Calculated properties

formula & symmetry & case & functional & remark & result & measured \\
\hline
In₂AlBi₃ & P3m1 & - & MACE-MPA-0 (machine-learned potential) & - & lowest optical phonon at the zone centre (negative if imaginary) 24.70 cm⁻¹ & - \\
TiPtSi2 & Pmmm & - & GGA-PBEsol & - & lattice constant a 3.478 Å; lattice constant b 3.864 Å; lattice constant c 4.144 Å; density 8.919 g/cm³; mean distance to the nearest neighbour 2.599 Å & - \\
Mg$_2$SnSiO$_6$ & R3, rhombohedral & (0001) plane strained biaxially by +1.5% & GGA-PBE & - & mean electron effective mass 0.35 electron masses & - \\
ordered Ge$_{2.5}$Si$_{0.5}$N$_4$ & I-4, tetragonal & applied [100]–[001] shear of +6.75% & HSE06@PBE & - & calculated band gap 3.03 eV & - \\
PbHg$_3$SeTe$_3$ & P4/mmm, tetragonal & at p = 6 GPa & GGA-PBEsol & - & density of states within about 0.2 eV of the Fermi level 0.404 states/eV per atom & - \\
Y2O2Se & P-3m1 & - & LAK & - & calculated band gap 2.80 eV & - \\
ZrTa$_4$C$_5$ & R-3m, rhombohedral & (0001) plane strained biaxially by -1% & GGA-PBE & - & lattice constant a 3.163 Å; lattice constant c 39.46 Å; density 12.75 g/cm³; mean distance to the nearest neighbour 2.239 Å; shortest distance from Zr to its first shell of neighbours 2.314 Å; longest distance from Zr to its first shell of neighbours 2.314 Å & - \\
IrCo & R-3m & -2.4% biaxial strain in the (0001) plane & PET-OMat-S (machine-learned potential) & - & volume 12.4 Å³ per atom & - \\
Nb$_2$Al$_2$CN$_3$ & Cmmm, orthorhombic & - & GGA-PBEsol & - & formation energy -0.86 eV per atom & - \\
InSbTeSe & Ima2, orthorhombic & - & DFT-LDA & - & calculated band gap 0.00 eV & - \\
CdZnAl$_4$O$_8$ & F-43m, cubic & - & optB88-vdW & - & mean electron effective mass 0.31 electron masses & - \\
D022 NbAl$_3$ & I4/mmm, tetragonal & - & GGA-PBE & without LO-TO splitting & highest zone-center phonon frequency 352 cm⁻¹ & - \\
ordered HfS$_{1.25}$Te$_{0.75}$ & Pm, monoclinic & - & PBE+D3(BJ) & - & density of states within about 0.4 eV of the Fermi level 0.151 states/eV per atom & - \\
PbSi$_3$C$_2$Ge$_2$ & Amm2, orthorhombic & at p = 10 GPa & PET-OMAD-S (machine-learned potential) & - & volume 15.6 Å³ per atom & - \\
ordered W$_{0.8}$Mo$_{0.2}$ & R-3m, rhombohedral & (0001) plane strained biaxially by -1% & GGA-PBEsol & - & strain normal to the (0001) plane 0.897 % & - \\
KLaHf$_2$O$_6$ & Amm2, orthorhombic & - & GGA-PBEsol & - & formation energy -3.40 eV per atom & - \\
Ca3Fe2Ge4O14 & P321 & - & PBE+U & - & volume 12.7 Å³ per atom & - \\
ordered Sn$_{0.2}$Si$_{0.8}$C & I-4m2, tetragonal & (100) plane strained biaxially by +3% & GGA-PBEsol & - & mean electron effective mass 0.30 electron masses & - \\
MgNb2O6 & Cmmm & - & SevenNet-0 (machine-learned potential) & - & formation energy -2.60 eV per atom & MgNb2O6 (Pbcn): formation enthalpy = -2576 kJ/mol (powder, DSC heat of reaction of MgO with Nb2O5) \\
AgNO$_2$ & Imm2, orthorhombic & under uniaxial strain of +1.2% in the [100] direction & r²SCAN+D3(BJ) & - & hole mass (harmonic mean over directions) 1.644 m_e; energy relative to the unstrained cell 0.113 meV/atom; uniaxial stress, positive in tension 0.226 GPa & - \\
Mg$_6$InSn & P4/mmm, tetragonal & - & DFT-LDA & doubtful: it includes the strain energy of another functional's geometry & formation energy -0.13 eV per atom & - \\
BaB$_2$S$_4$ & Cc, monoclinic & (100) plane strained biaxially by +1.2% & GGA-PBEsol & doubtful & hole mass (harmonic mean over directions) 2.145 m_e & - \\
Mg₂AsBr & R3m & - & DFT-LDA & without LO-TO splitting & highest zone-center phonon frequency 336 cm⁻¹ & - \\
Ca2NBr & R-3m & +0.75% biaxial strain in the (0001) plane & rev-vdW-DF2 & - & volume 20.3 Å³ per atom & - \\